Calculated properties

crystal & space group & case & functional & remark & result & observed \\
\hline
Ce1 O1 S1 & F-43m & - & GGA-PBE & doubtful & mean electronic relative permittivity 12.14; long-wavelength refractive index (mean over directions) 3.484 & - \\
CsCl-type CsBr & Pm-3m & - & PBE+D3(BJ) & - & mean electronic relative permittivity 2.929; long-wavelength refractive index (mean over directions) 1.712; birefringence (extraordinary less ordinary index) 0.000 & electronic permittivity 2.78, refractive index 1.667 (at 5000 nm) \\
ordered PbZnSeTe0.5S0.5 & P3m1 & - & GGA-PBEsol & doubtful & mean electronic relative permittivity 9.197; long-wavelength refractive index (mean over directions) 3.033 & - \\
ThOS & P4/nmm & - & GGA-PBEsol & doubtful & mean electronic relative permittivity 7.571; long-wavelength refractive index (mean over directions) 2.752 & - \\
Hg1 Pb1 Se1 Te1 & P63mc & - & PBE+D3(BJ) & doubtful & mean electronic relative permittivity 12.52; long-wavelength refractive index (mean over directions) 3.538 & - \\
Al2 As2 Ga1 P1 & P3m1 & +0.75% (0001) biaxial strain & GGA-PBE & doubtful & mean electronic relative permittivity 10.34 & - \\
cubic cadmium monosulfide & F-43m & +3% equibiaxial strain in (001), other strain components zero & PBE+D4 & doubtful & mean electronic relative permittivity 6.447; long-wavelength refractive index (mean over directions) 2.539 & unstrained CdS (hawleyite, F-43m): refractive index 2.5 (at 589 nm); unstrained CdS (zincblende, F-43m): electronic permittivity 5.27 \\
wurtzite aluminum monophosphide & - & under an applied pressure of 4 GPa & GGA-PBE & - & mean electronic relative permittivity 8.137 & AlP (F-43m) at ambient pressure: electronic permittivity 7.54 \\
ordered MgS0.5Se0.5 & P-4m2 & +2% equibiaxial strain in (001), other strain components zero & LDA & - & mean electronic relative permittivity 4.478; long-wavelength refractive index (mean over directions) 2.116; birefringence (extraordinary less ordinary index) -0.002 & - \\
Mg1 O3 Zn2 & P3m1 & - & GGA-PBEsol & doubtful & mean electronic relative permittivity 4.349; long-wavelength refractive index (mean over directions) 2.085 & - \\
cubic boron monophosphide & - & - & GGA-PBE & - & mean electronic relative permittivity 9.149; long-wavelength refractive index (mean over directions) 3.025; birefringence (extraordinary less ordinary index) 0.000 & electronic permittivity 8.2 (zinc-blende), refractive index 3.34 (at 458 nm, 298 K, Brewster angle) \\
h-scandium(III) nitride & - & - & LDA & doubtful & mean electronic relative permittivity 8.486; long-wavelength refractive index (mean over directions) 2.913 & ScN (Fm-3m): electronic permittivity 8.3 (film, spectroscopic ellipsometry), refractive index 2.46 \\
Al4 N1 P3 & P-43m & - & GGA-PBE & doubtful & mean electronic relative permittivity 8.539; long-wavelength refractive index (mean over directions) 2.922 & - \\
SrSe & Fm-3m & - & PBE+D3(BJ) & - & mean electronic relative permittivity 5.364; long-wavelength refractive index (mean over directions) 2.316; birefringence (extraordinary less ordinary index) 0.000 & electronic permittivity 4.9 (rock-salt), refractive index 2.252 (at 540 nm) \\
trigonal Se & P3221 & +2.4% biaxial strain in the (0001) plane & PBEsol+D3(BJ) & doubtful & mean electronic relative permittivity 18.26; long-wavelength refractive index (mean over directions) 4.273 & unstrained Se (P3121): refractive index 3 (at 589 nm, in the basal plane, 298 K); unstrained Se (gray (trigonal), P3121): electronic permittivity 7 (in the basal plane, high frequency) \\
CdI2-type stannic selenide & - & - & PBE+D3(BJ) & doubtful & mean electronic relative permittivity 13.20 & electronic permittivity 9.4 (along c) \\
Ge1 O6 Zr2 & C222 & - & PBE+U & - & mean electronic relative permittivity 2.760; long-wavelength refractive index (mean over directions) 1.661 & - \\
B1 In1 N4 Sc2 & Cm & - & GGA-PBEsol & doubtful & mean electronic relative permittivity 8.195; long-wavelength refractive index (mean over directions) 2.863 & - \\
ordered Sc0.75In0.25N & C2/m & - & r²SCAN & - & mean electronic relative permittivity 8.445 & - \\
Ga1 N3 Y2 & P3m1 & - & GGA-PBE & doubtful & mean electronic relative permittivity 7.252 & - \\
GaAlAs2 & P3m1 & - & GGA-PBE & doubtful & mean electronic relative permittivity 12.50 & - \\
K4HgP2 & R-3m & - & GGA-PBE & doubtful & mean electronic relative permittivity 4.907; long-wavelength refractive index (mean over directions) 2.215 & - \\
Al5 In1 Sb6 & P31m & - & GGA-PBEsol & doubtful & mean electronic relative permittivity 12.25; long-wavelength refractive index (mean over directions) 3.501 & - \\
rock-salt LiBr & Fm-3m & - & PBE+D3 & - & mean electronic relative permittivity 3.489; long-wavelength refractive index (mean over directions) 1.868; birefringence (extraordinary less ordinary index) 0.000 & electronic permittivity 3.16, refractive index 1.784 (at 589.3 nm) \\